Computed values

At the r²SCAN level, HfTi<sub>3</sub>C<sub>2</sub>N<sub>2</sub> (space group No. 25) (-3% [010] uniaxial strain) shows a calculated VBM–CBM gap of 0.00 eV.
At the EAM (force field) level, Fe<sub>2</sub>Pt<sub>2</sub>PdNi (space group No. 8) (+1.2% [100] uniaxial strain) shows a total energy per atom referenced to zero strain of 0.504 meV atom⁻¹ and a longitudinal stress in uniaxial tension (+) or compression (−) of 1.108 GPa.
According to GGA-PBE, rocksalt rubidium fluoride has a calculated VBM–CBM gap of 5.78 eV. In the lab, RbF (Fm-3m) shows a band gap of 10.5 eV (rocksalt, 80 K, direct, Γ15(3/2)-Γ1 interband threshold, optical absorption).
At the HSEsol level, Al<sub>4</sub>TeSe<sub>2</sub>S (space group No. 156) ([1-100]–[0001] shear strain: +1.5%) shows a calculated VBM–CBM gap of 1.22 eV.
According to DFT-LDA, orthorhombic perovskite MgTiO3 (space group Pnma) (remark: doubtful: it includes the strain energy of another functional's geometry) has a relative energy E<sub>rel</sub> (reference: I4/mcm structure) of -163.2 meV atom⁻¹.
At the rSCAN level, ordered GeTe<sub>0.25</sub>Se<sub>0.75</sub> (space group No. 160) (+1.2% [0001] uniaxial strain) shows a calculated minimum vertical band gap of 0.219 eV.
According to MACE-MPA-0 (machine-learned potential), Al (aluminum) has a G<sub>Hill</sub> of 27.56 GPa, a Hill Young's modulus E<sub>H</sub> of 74.33 GPa, a single-crystal elastic constant C11 of 115.0 GPa, a single-crystal elastic constant C12 of 65.07 GPa and a single-crystal elastic constant C44 of 29.42 GPa. Experimentally, it has a shear modulus of 26 GPa (typical value), a Young's modulus of 71 GPa (in tension), a C11 of 108 GPa (fcc), a C12 of 60.41 GPa (single crystal, 300 K) and a C44 of 28.5 GPa (single crystal, 293 K, ultrasonic).
According to r2SCAN+D4, Cd3Zn2S3Se2 (space group Cm) has a m<sub>h</sub>* (harmonic average over directions) of 0.345 m_0.
According to GFN1-xTB (tight binding), In2PAs (space group R3m) (+1.5% biaxial strain in the (0001) plane) has a cell volume per atom of 27.7 Å³ per atom.
At the GGA-PBEsol level, Ga<sub>2</sub>NAs (space group No. 156) shows a ΔH<sub>f</sub> of -0.12 eV atom⁻¹.
According to GGA-PBE, Al<sub>4</sub>Ga<sub>3</sub>BN<sub>8</sub> (space group No. 6) has an average distance from the Al site to its 4 nearest neighbors of 1.904 Å.
At the GGA-PBEsol level, TaNbCrC<sub>3</sub> (space group No. 44) shows a density of states N(E) averaged over approximately E<sub>F</sub> ± 0.2 eV of 0.434 states/eV per atom, a spin polarization around the Fermi energy of 22.88 %, a largest local magnetic moment (spin contribution) of 1.962 μ_B, a directionally averaged bare plasma frequency of 4.815 eV and a (ρλ)_avg over directions of 11.68 10⁻¹⁶ Ω m².
At the PBE+U level, Bi<sub>2</sub>Ti<sub>2</sub>Cr<sub>2</sub>O<sub>11</sub> (space group No. 12) shows a cell volume per atom of 12.2 Å³ per atom.
At the MACE-MPA-0 (machine-learned potential) level, NiAs<sub>2</sub> (nickel diarsenide) (space group No. 225) shows a G<sub>Hill</sub> of 20.71 GPa, a Hill Young's modulus E<sub>H</sub> of 58.74 GPa, a single-crystal elastic constant C11 of 168.1 GPa, a single-crystal elastic constant C12 of 95.85 GPa, a single-crystal elastic constant C44 of 14.01 GPa and a Poisson's ratio (Voigt–Reuss–Hill average) of 0.418.
At the GGA-PBE level, HfZrGe<sub>2</sub>O<sub>8</sub> (space group No. 21) (remark: without LO-TO splitting) shows a highest Γ-point phonon frequency of 814 cm^-1.
At the PBE+D3(BJ) level, AlB<sub>3</sub>N<sub>4</sub> (space group No. 25) (4 GPa) shows a cell volume per atom of 9.4 Å³ per atom.